Simulation summary

At the PBEsol level, YbPtPb2 (P4/mmm) shows a volume of 22.5 Å³ per atom.
At the PBEsol level, Mg2TiVIr2Zn2 (Pmn21) (2 + 2 superlattice) shows a volume of 14.5 Å³ per atom.
At the LDA level, a freestanding sheet of GeP (germanium phosphide) (double layer, interlayer rotation 180°, P at the Ge top site) (remark: doubtful) shows an ionization potential of 5.14 eV.
According to MS-PBEl, RbCuC2 (P4_2/mmc) (remark: doubtful) has a hole mass (harmonic mean over directions) of 1.163 m_e.
At the rVV10 level, a sheet of PbSnSe2 (two layers, parallel, Pb over Sn) (remark: doubtful) shows a work function of 5.57 eV.
At the HSE12 level, Nb2IrPtSi2 (Pmc2_1) (superlattice period 1 + 1) shows a density of states within about 0.4 eV of the Fermi level of 0.295 states/eV per atom.
Measurements on CoN (F-43m) find a = 4.297 Å (zincblende). At the r²SCAN level, zincblende cobalt mononitride shows a lattice constant a of 4.220 Å, a density of 6.448 g/cm³, a mean distance to the nearest neighbour of 1.827 Å and a mean distance from Co to its 4 nearest neighbours of 1.827 Å.
At the PBEsol level, SrCaMg2Cu4 (P4/mmm) (superlattice period 2 + 2) shows a density of states within about 0.4 eV of the Fermi level of 0.430 states/eV per atom.
According to r²SCAN, NbVReMoB4 (Amm2) (2 + 2 superlattice) has a mean distance from Re to its 7 nearest neighbours of 2.346 Å.
At the WC level, FePdNi2 (P4/mmm) shows a net magnetic moment of 1.16 μB per atom.
According to LDA, Ti4CrWAl4 (P4/m) has a computed band gap of 0.00 eV.
At the HISS level, Nb3Ta2Mo2 (R-3m) shows a volume of 17.1 Å³ per atom.
At the PBEsol level, YZn2AlGa (Pma2) (superlattice period 2 + 2) shows a formation energy of -0.43 eV per atom.
According to r2SCAN-L, ordered MoSi0.5Ge1.5 (Amm2) has a formation energy of -0.09 eV per atom.
According to PET-OMat-S (machine-learned potential), TaCuNiPd (P2_1/m) (superlattice period 1 + 1) has a shear modulus (Hill average) of 64.74 GPa, a Young's modulus (Hill average) of 174.7 GPa, a highest zone-centre vibration of the computed cell of 236.0 cm⁻¹, a Poisson's ratio (Hill average) of 0.349, a longitudinal speed of sound in a polycrystal of 4.767 km/s and a transverse speed of sound in a polycrystal of 2.294 km/s.
According to SevenNet-0+D3(BJ) (machine-learned potential), LiNbFePb (F-43m) has a formation energy of 0.08 eV per atom.
At the r²SCAN level, Ti4In (Immm) shows a formation energy of -0.11 eV per atom.
According to PBEsol, RhCo4 (C2/m) has a density of 10.07 g/cm³, a mean distance to the nearest neighbour of 2.437 Å, a lattice constant a of 8.315 Å, a lattice constant b of 2.540 Å, a lattice constant c of 6.135 Å and a β of the conventional cell of 120.4 °.
Experimentally, GdH3 (P-3c1) has a volume of 10.13 Å³/atom (diffraction). According to OFR2, GdH3 (gadolinium trihydride) (P6_3/mmc) has a volume of 9.7 Å³ per atom.
According to PBEsol, CuO (cupric oxide) (P4_2/mmc) has a bulk modulus of 164 GPa.
According to HSE06, V5Pt (Cmmm) has a density of states within about 0.4 eV of the Fermi level of 0.518 states/eV per atom.
According to MACE-MPA-0 (machine-learned potential), HfZrB (P2/m) (superlattice period 1 + 1) has a bulk modulus of 133 GPa.
At the r2SCAN+D3(BJ) level, a freestanding sheet of GaAlSeS (parallel bilayer, Se-on-S stacking) (remark: doubtful) shows an ionization potential of 5.13 eV.
According to WC, MnCoNi2 (P4/mmm) has a density of states within about 0.4 eV of the Fermi level of 1.356 states/eV per atom, a spin polarisation near the Fermi level of 22.54 % and a largest spin moment on one atom of 2.516 μB.